Calculated properties

r2SCAN+D3(BJ)-ATM gives AgPt3 (Cmmm) a volume of 15.5 Å³ per atom. When AgPt3 (Pm-3m) is measured, the volume is 14.83 Å³/atom (diffraction).
DFT-LDA predicts that K2SiTe4Zn (I-42m) has a volume of 29.3 Å³ per atom.
WC gives Al2SrZn2 (P4/mmm) an average DOS within approximately ±0.2 eV of the Fermi level of 0.316 states/eV per atom, a shear modulus (VRH average) of 48.66 GPa, a Young's modulus (Voigt–Reuss–Hill average) of 116.4 GPa, an elastic constant C11 of 130.1 GPa, an elastic constant C12 of 6.95 GPa and an elastic constant C13 of 47.91 GPa.
DFT (PBEsol) predicts that open-framework Si (Si24) (+0.8% uniaxial strain along [010]) (remark: without LO-TO splitting) has a maximum zone-center phonon frequency (no LO-TO splitting) of 523 1/cm. As measured, unstrained Si (diamond cubic, Fd-3m) has a highest zone-centre phonon of 520 cm⁻¹ (single crystal, micro-Raman).
TASK gives AsBi2N (P4/mmm) (on the lattice of Y2AsN) an average DOS within approximately ±0.2 eV of the Fermi level of 0.187 states/eV per atom and an average electron speed at the Fermi level of 6.361 10⁵ m/s.
BEEF-vdW predicts that SrPt2Cu3 (P6/mmm) has a theoretical bandgap of 0.00 eV.
SevenNet-l3i5+D3(BJ) (machine-learned potential) predicts that As4In5P (I-4m2) (-1.2% biaxial strain in the (001) plane) has a strain energy of 1.822 meV/atom and an average in-plane normal stress (+ tensile, − compressive) of -0.883 GPa.
r2SCAN+SOC predicts that AgAuPt2Zr8 (I4/mmm) (-1.6% biaxial strain in the (100) plane) has an average DOS within approximately ±0.4 eV of the Fermi level of 0.596 states/eV per atom.
DFT (PBEsol) gives AlInSe2 (Pnma) a length of lattice vector a of 7.920 Å, a b-axis lattice constant of 3.835 Å, a c of 13.83 Å, a density ρ of 4.740 g/cm³ and a mean NN distance of 2.522 Å.
r2SCAN meta-GGA predicts that trigonal F6Li2Zr (remark: without LO-TO splitting) has a maximum zone-center phonon frequency (no LO-TO splitting) of 579 1/cm.
DFT (PBEsol) gives GaInN2 (Pmn2_1) (remark: without LO-TO splitting) a maximum zone-center phonon frequency (no LO-TO splitting) of 647 1/cm.
DFT-LDA predicts that MoSe2TaTe2 (P3m1) has an average DOS within approximately ±0.2 eV of the Fermi level of 0.503 states/eV per atom.
DFT (PBEsol) predicts that GaMnSi (I4/mmm) (-2% biaxial strain in the (001) plane) has an average DOS within approximately ±0.2 eV of the Fermi level of 0.716 states/eV per atom, a strain energy of 10.21 meV/atom and an average in-plane normal stress (+ tensile, − compressive) of -6.523 GPa.
MACE-MPA-0 (machine-learned potential) gives HfNa2O6W (R-3) a B0 of 124 GPa.
DFT-LDA predicts that CuMg3Sr6Zn2 (Cmmm) has an average DOS within approximately ±0.4 eV of the Fermi level of 0.807 states/eV per atom.
optB86b-vdW gives BaMn2Sn2 (I4/mmm) (+2.25% shear strain between [100] and [001]) an average DOS within approximately ±0.2 eV of the Fermi level of 0.389 states/eV per atom and a maximum local spin moment of 3.691 Bohr magnetons.